Hf₂Mn in Fd3̄m / r2SCAN meta-GGA / G-modulus 61 GPa / E-modulus 152 GPa
cubic La2O3 in Ia-3 / r²SCAN+U / G-modulus 42.5 GPa / E-modulus 114 GPa
Ca2MgSi2O7 in P-421m / r2SCAN meta-GGA / G-modulus 40 GPa / E-modulus 107 GPa
PdCu₄ in P4₂/m / r2SCAN meta-GGA / G-modulus 52 GPa / E-modulus 142 GPa
Ge2SeS in P-1 / r²SCAN+rVV10 / G-modulus 21 GPa / E-modulus 52 GPa
HfTi2C3 in P-3m1 / r2SCAN meta-GGA / G-modulus 189 GPa / E-modulus 453 GPa
MgIn₂Te₂Se₂ in C2 / r2SCAN meta-GGA / G-modulus 15 GPa / E-modulus 37 GPa
beta-gallium(III) selenide / r2SCAN meta-GGA / G-modulus 23.2 GPa / E-modulus 57 GPa [observed: Ga2Se3 (F-43m): Young's modulus = 60.5 GPa (Berkovich nanoindentation)]
Hf₃Nb₂Ga₃ in P6₃/mcm / r2SCAN meta-GGA / G-modulus 92 GPa / E-modulus 228 GPa
Ti₅CO₂N₂ in C2/m / r2SCAN meta-GGA / G-modulus 156 GPa / E-modulus 390 GPa
AgSn₃Te₄ in Pm3̄m / r²SCAN+rVV10 / G-modulus 22.5 GPa / E-modulus 59 GPa
Ti₃Co₅ in Cmmm / r2SCAN meta-GGA / G-modulus 81 GPa / E-modulus 210 GPa
iron metagermanate clinopyroxene / r²SCAN+U / G-modulus 53 GPa / E-modulus 139 GPa
zirconium trisulfide (ZrS₃) in P2₁/m / r²SCAN+rVV10 / G-modulus 26 GPa / E-modulus 65 GPa
SrLaFeO4 in I4mm / r²SCAN+U / G-modulus 77 GPa / E-modulus 198 GPa
copper indium diselenide (CuInSe₂) in Pna2₁, no spin / r2SCAN meta-GGA / G-modulus 23 GPa / E-modulus 61.4 GPa [observed: CuInSe2 (I-42d): shear modulus = 21.81 GPa (polycrystal, 295 K, from pulse-echo speeds of sound); CuInSe2 (chalcopyrite, I-42d): Young's modulus = 68.8 GPa (ultrasound)]
CoNiSi in Pnma / r2SCAN meta-GGA / G-modulus 94 GPa / E-modulus 246 GPa
La₁₅Ni₈O₃₂ in Cm / r2SCAN meta-GGA / G-modulus 71 GPa / E-modulus 183 GPa
C₁₂N₂Br₂F₈ in P2₁/c / r²SCAN+D4 / G-modulus 5 GPa / E-modulus 14 GPa
Mn2Fe3Al4 in C2/m / r2SCAN meta-GGA / G-modulus 68 GPa / E-modulus 169 GPa
Ca₃CoNb₂O₉ in P2₁/c / r²SCAN+U / G-modulus 78 GPa / E-modulus 200 GPa
Au₂Bi₃ in P6₃/mmc / r2SCAN meta-GGA / G-modulus 8 GPa / E-modulus 24 GPa
Bi₃IrO₇ in Cmcm / r2SCAN meta-GGA / G-modulus 66 GPa / E-modulus 173 GPa
K2BaSb2O7 in I4/mmm / r2SCAN meta-GGA / G-modulus 54 GPa / E-modulus 137 GPa